{"formula": "ordered Sn1.5Ge0.5C", "sg": "I-4m2", "xc": "r²SCAN", "density of states N(E) averaged over approximately E_F ± 0.2 eV [states/eV per atom]": 0.283}
{"formula": "In3Sn2 intermetallic", "sg": "Fmmm", "xc": "SevenNet-0 (machine-learned potential)", "remark": "doubtful: it relaxed to a cell whose proportions differ from the given one's by over 8%; without LO-TO splitting", "ω_max(Γ) [cm^-1]": 67}
{"formula": "wurtzite magnesium telluride", "sg": "P6_3mc", "case": "-4.5% biaxial strain in the (0001) plane", "xc": "HSE06@PBE", "theoretical band gap [eV]": 3.12, "lab value": "unstrained MgTe (β, wurtzite, P63mc): band gap = 3.49 eV (direct)"}
{"formula": "Sb2S3 (antimony trisulfide)", "case": "2D slab, +1.6% uniaxial strain along a shortest lattice vector, other dimensions held", "xc": "BLYP", "theoretical minimum direct band gap [eV]": 1.135}
{"formula": "ordered Cs0.5Rb0.5Cl", "sg": "R-3m", "xc": "PBE+D3", "theoretical band gap [eV]": 4.71}
{"formula": "PtSi", "sg": "Fm-3m", "xc": "r²SCAN", "atomic volume [Å3/atom]": 15.8, "lab value": "PtSi (Pnma): volume = 14.79 Å³/atom (diffraction)"}
{"formula": "Ba2LaTaO6", "sg": "R-3", "xc": "PBE0@PBE", "theoretical band gap [eV]": 6.12}
{"formula": "Ga4PbSi", "sg": "R3m", "xc": "RPBE", "density of states N(E) averaged over approximately E_F ± 0.2 eV [states/eV per atom]": 0.421}
{"formula": "SiO2 (silica)", "sg": "C2", "case": "-3% uniaxial strain along [010]", "xc": "PBE+D3(BJ)", "theoretical minimum direct band gap [eV]": 5.758, "lab value": "unstrained SiO2 (P42/mnm): optical gap = 8.75 eV (single crystal, 290 K, optical absorption threshold)"}
{"formula": "Ru4GeSi3", "sg": "R3", "case": "-0.75% uniaxial strain along [0001]", "xc": "r²SCAN", "theoretical minimum direct band gap [eV]": 0.363}
{"formula": "zinkosite (zinc sulfate)", "case": "-1% biaxial strain in the (100) plane", "xc": "PET-MAD-S 1.6 (machine-learned potential)", "atomic volume [Å3/atom]": 11.3, "lab value": "unstrained ZnSO4 (Pnma): volume = 11.48 Å³/atom (diffraction)"}
{"formula": "Lu3LaB (lutetium lanthanum boride)", "sg": "Pm-3m", "xc": "MACE-MPA-0 (machine-learned potential)", "aggregate compressional wave velocity V_P [km/s]": 3.172, "transverse sound velocity v_t of the polycrystalline aggregate [km/s]": 1.982, "Debye temperature (elastic) [K]": 217.5}
{"formula": "TaSiAs", "sg": "P4/nmm", "xc": "GGA-PBEsol", "mass density [g/cc]": 9.917, "⟨d_NN⟩ [Å]": 2.596, "unit-cell edge length a [Å]": 3.480, "lattice constant c [Å]": 7.853, "average distance from the Ta site to its 9 nearest neighbors [Å]": 2.679, "lab value": "a = 3.499, c = 7.857 Å (tetragonal)"}
{"formula": "LaScO3 (lanthanum scandate)", "sg": "P3m1", "xc": "GGA-PBE", "average electron effective mass [mₑ]": 1.04}
{"formula": "HgCl", "sg": "I4/mmm", "xc": "DFT-LDA", "lowest q = 0 optical phonon frequency ν_opt (minus sign if imaginary) [cm^-1]": 39.99}
{"formula": "SnO (tin monoxide)", "sg": "Pmn2_1", "case": "+1% biaxial strain in the (010) plane, other dimensions held", "xc": "PBE+D3(BJ)", "lowest q = 0 optical phonon frequency ν_opt (minus sign if imaginary) [cm^-1]": 95.15, "orientationally averaged electronic relative permittivity ε_r,∞": 7.257, "direction-averaged n(0)": 2.694, "lab value": "unstrained SnO (P4/nmm): refractive index = 2.78 (at 589 nm)"}
{"formula": "LaTaN2O", "sg": "Fmmm", "case": "+2% uniaxial strain along [010], other dimensions held", "xc": "GGA-PBEsol", "remark": "doubtful", "average electron effective mass [mₑ]": 0.35}
{"formula": "Mn3Co3S8", "sg": "R-3m", "case": "+2.4% biaxial strain in the (0001) plane", "xc": "GGA-PBE", "out-of-plane strain ε_⊥ for the (0001) orientation [%]": -1.556}
{"formula": "RhCo intermetallic", "sg": "P-6m2", "case": "+1.5% biaxial strain in the (11-20) plane", "xc": "GGA-PBEsol", "magnetization M [μB per atom]": 1.22}
{"formula": "δ-tungsten mononitride", "sg": "P-6m2", "case": "-0.75% biaxial strain in the (0001) plane", "xc": "DFT-LDA", "lowest q = 0 optical phonon frequency ν_opt (minus sign if imaginary) [cm^-1]": 503.8}
{"formula": "NaFe2O3 (sodium iron oxide)", "sg": "P-3m1", "xc": "GGA-PBEsol", "remark": "not the ground state", "maximum atom-resolved spin moment [μ_B]": 3.838}
{"formula": "Cr2Te3", "sg": "R-3", "xc": "r2SCAN+rVV10", "remark": "doubtful", "density of states N(E) averaged over approximately E_F ± 0.2 eV [states/eV per atom]": 0.203, "near-E_F spin polarization [%]": 59.01}
{"formula": "PbZnTe2", "sg": "I4/mcm", "xc": "r²SCAN", "unit-cell edge length a [Å]": 8.026, "lattice constant c [Å]": 7.112, "mass density [g/cc]": 7.652, "⟨d_NN⟩ [Å]": 2.881}
{"formula": "TaCrSiC", "sg": "P-3m1", "case": "at 15 GPa", "xc": "r²SCAN", "density of states N(E) averaged over approximately E_F ± 0.2 eV [states/eV per atom]": 0.629}
{"formula": "ordered Mg5Al1.5In0.5", "sg": "Cm", "xc": "PET-MAD-S 1.6 (machine-learned potential)", "heat of formation [eV per atom]": -0.03}
{"formula": "TaSTe", "sg": "F-43m", "xc": "r²SCAN", "remark": "doubtful: the average over energy may be far from the value at the Fermi level itself, and can even change the other way", "density of states N(E) averaged over approximately E_F ± 0.4 eV [states/eV per atom]": 0.641}
{"formula": "Ru3Co5 intermetallic", "sg": "Pmm2", "case": "on the lattice of Fe3Co5", "xc": "GGA-PBE", "magnetization M [μB per atom]": 0.82}
{"formula": "Y4Sb2S3", "sg": "P-43m", "xc": "r²SCAN", "remark": "doubtful: the gap is so narrow that the bands may be inverted", "average electron effective mass [mₑ]": 0.13}
{"formula": "BaSrZr2O6", "sg": "P4/mmm", "xc": "GGA-PBEsol", "remark": "doubtful", "heat of formation [eV per atom]": -3.38}
{"formula": "LiYPCl", "sg": "R3m", "case": "+2.25% biaxial strain in the (0001) plane", "xc": "r2SCAN+rVV10", "hole effective mass (harmonic mean over directions) [mₑ]": 2.351, "strain energy E_s [meV per atom]": 7.593, "mean in-plane stress σ_∥ (positive = tensile) [GPa]": 2.426}
{"formula": "ErRh3C", "sg": "Pm-3m", "xc": "DFT-LDA", "maximum atom-resolved spin moment [μ_B]": 2.814}
{"formula": "LaMn4Ga8", "sg": "I4/mmm", "xc": "GGA-PBEsol", "magnetization M [μB per atom]": 0.68}